Nd2Pt2O7 (Fd-3m): calculated and measured properties

### Lattice constant a
| source | value | notes |
|---|---|---|
| DFT (PBEsol) | 10.31 Å | calculated |
| expt. | 10.404 Å | diffraction |

### Volume
| source | value | notes |
|---|---|---|
| r²SCAN+rVV10 | 12.78 Å³/atom | calculated |
| DFT (r2SCAN) | 12.88 Å³/atom | calculated |
| hybrid DFT (HSE06) | 12.71 Å³/atom | calculated |
| expt. | 12.80 Å³/atom | diffraction |